Calculated properties

Within MACE-MPA-0 (machine-learned potential), the neutral oxygen interstitial in Zr2N (space group P42/mnm) (supercell of 24 atoms, under nitrogen-rich conditions) is found to have a formation energy of -4.49 eV.

Within DFT (PBEsol), a neutral missing zirconium atom in ScZrCu2 (space group P4/mmm) (32-atom host supercell) is found to have a mean outward shift of the defect site's first shell of neighbours of -0.013 Å and a largest shift of a host atom of 0.170 Å.

TaNO (space group C2/m) was studied in r2SCAN meta-GGA, where its calculated band gap equals 2.63 eV. When TaNO (C2/m) is measured, the optical gap is 2.15 eV (roughly, at an unstated temperature).

Within DFT (PBEsol), the (100) surface of AgCuIn2S4 (space group I-4) (8.4 Å slab) is found to have a surface energy of 0.82 J/m².

Within DFT-LDA, Al3Ga5Te2Se2S4 (space group P1) is found to have an electron effective mass of 0.74 electron masses.

Mo2WSn6 (space group C222) was studied in DFT (PBE), where its formation energy equals 0.30 eV per atom.

Within DFT-LDA, Br substituting for Te (site 3 of 3) in Ti4S2Se3Te3 (space group P3m1) (1 in 9) (remark: doubtful: it includes the strain energy of another functional's geometry) is found to have a substitution energy of -1.49 eV.

Within DFT (PBE), the (110) surface of TiTaSi4 (space group C2/m) (3.4 Å slab) is found to have a surface energy of 1.94 J/m².

The (001) surface of Ga2Al2GeO8 (space group C2/m) (7.6 Å slab) was studied in r2SCAN meta-GGA, where its calculated band gap equals 2.00 eV.

Within r2SCAN+rVV10, the (100) surface of TlSe-type TlInS2 (space group I4/mcm) (15.5 Å film) is found to have an ionization energy of 6.01 eV.

Within WC, the (110) surface of Heusler TiFe2Sn (space group Fm-3m) (4.2 Å film) (remark: doubtful: it includes the strain energy of another functional's geometry) is found to have a surface energy of 2.08 J/m².

Ta3Ti2C5 (space group C2/m) was studied in PET-OMAD-S (machine-learned potential), where its shear modulus (Hill average) equals 164.7 GPa, its Young's modulus (Hill average) equals 411.1 GPa and its Poisson's ratio (Hill average) equals 0.248.

Within rev-vdW-DF2, the (11-20) surface of AlB2 (space group P6/mmm) (6.0 Å film) (remark: doubtful: it includes the strain energy of another functional's geometry) is found to have a surface energy of 2.29 J/m².

Within DFT (PBEsol), ordered In0.5Ga0.5Sb (space group P3m1) is found to have a lattice constant a of 4.453 Å, a lattice constant c of 7.354 Å, a density of 5.629 g/cm³, a mean distance to the nearest neighbour of 2.698 Å and a mean distance from Sb to its 4 nearest neighbours of 2.739 Å.

Within MS2, zinc replacing nickel (4-fold site) in LaNi2As2 (space group Cmme) (site fraction 1/12) (remark: doubtful: it includes the strain energy of another functional's geometry) is found to have a substitution energy of 0.51 eV.

Mercury replacing aluminum in LSAO (SrLaAlO4) (space group I4mm) (site fraction 1/5) was studied in DFT (PBEsol), where its substitution energy equals 10.14 eV.

Within PBE+D3(BJ), a sheet of BiSbSeTe2 (space group P21/m) (2 layers) is found to have an electron affinity of 4.45 eV.

Within DFT-LDA, a sheet of GeI2 (space group R-3m) (2 layers) is found to have an electron affinity of 3.88 eV.

Within HSE06@PBE, a sheet of AuBr (space group P42/ncm) (3 layers) is found to have a calculated smallest direct gap of 2.483 eV.

Within r2SCAN meta-GGA, the (100) surface of ordered Hf0.8Zr0.2C (space group C2/m) (18.9 Å slab) is found to have a work function of 3.82 eV.

Within r2SCAN meta-GGA, MoWP2O10 (space group P4mm) is found to have a largest spin moment on one atom of 1.341 μB and an energy of mixing from MoPO5 and WPO5 in the P4/n structure of 3.329 meV/atom.

Within PET-MAD-S 1.6+D3(BJ) (machine-learned potential), aluminum replacing yttrium in Y2ScGaN4 (space group R-3m) (site fraction 1/8) is found to have a substitution energy of 1.86 eV.

Zinc replacing aluminum in ordered Ga0.5Al0.5P (space group R3m) (site fraction 1/7) was studied in MACE-MPA-0 (machine-learned potential), where its substitution energy equals 0.51 eV.

Within PBE0@PBE, MgCdSSe (space group Pmm2) is found to have a calculated band gap of 3.32 eV.

Within DFT (PBEsol), Hf2ZrCN2 (space group Pm) is found to have a formation energy of -1.69 eV per atom.

Bromine replacing sulfur (4-fold site) in Chevrel-phase lanthanum molybdenum sulfide (site fraction 1/16) was studied in r2SCAN+SOC (remark: doubtful), where its density of states within about 0.4 eV of the Fermi level equals 0.180 states/eV per atom.

Within DFT (PBEsol), the (001) surface of PbBi (space group Fm-3m) (12.8 Å slab) is found to have a work function of 3.89 eV.

Within PET-MAD-S 1.6 (machine-learned potential), Se substituting for S in a sheet of MoSTe (1 in 12) is found to have a substitution energy of 0.19 eV.

The (110) surface of half-Heusler HfNiSi (10.1 Å slab) was studied in rSCAN, where its work function equals 4.17 eV.

Within rev-vdW-DF2, ordered Sn0.5Ge0.5Se (space group Pmc21) is found to have a formation energy of -0.35 eV per atom.

The (0001) surface of hcp elemental silver (space group P63/mmc) (14.5 Å slab) was studied in SCC-DFTB (tight binding), where its density of states within about 0.2 eV of the Fermi level equals 0.360 states/eV per atom.

The (11-20) surface of AlBAs2 (space group R3m) (16.4 Å slab) was studied in DFT (PBE), where its electron affinity equals 4.40 eV.